| Compound | Symmetry | System | lab value | Functional | Volume [Å³ per atom] |
|---|---|---|---|---|---|
| Zn4MgSe3Te2 | Cm | (001) plane strained biaxially by +2% | - | PET-MAD-S 1.6 (machine-learned potential) | 26.2 |
| Ga2Sb2S3Te3 | R-3m | - | - | r2SCAN+D3(BJ) | 24.7 |
| KNaAg2C4N4 | P2/m | - | - | DFT (PBEsol) | 20.1 |
| ThCdK2Te4 | P2/m | - | - | PET-MAD-S 1.6+D3(BJ) (machine-learned potential) | 35.3 |
| InTa3 | P4/mmm | (100) plane strained biaxially by -1.2% | - | MS2 | 18.2 |
| Ru6GeSi2 | P-62m | - | - | hybrid DFT (HSE06) | 13.5 |
| AuTa3 | Cmmm | - | AuTa3 (Pm-3n): volume 17.78 Å³/atom (diffraction) | LAK | 18.6 |
| Zn2TiGe | C2/m | - | - | DFT (r2SCAN) | 14.7 |
| 3C-aluminum nitride | - | uniaxial strain ∥ [111]: -1.5% | unstrained AlN (P63mc): volume 10.43 Å³/atom (diffraction) | DFT (r2SCAN) | 10.3 |
| HfTiCu | P4/nmm | - | - | vdW-DF3-opt2 | 16.5 |
| Cu2Ag | Immm | - | - | MACE-MPA-0 (machine-learned potential) | 14.1 |
| Pb2OSe | I-42d | - | - | WC | 29.2 |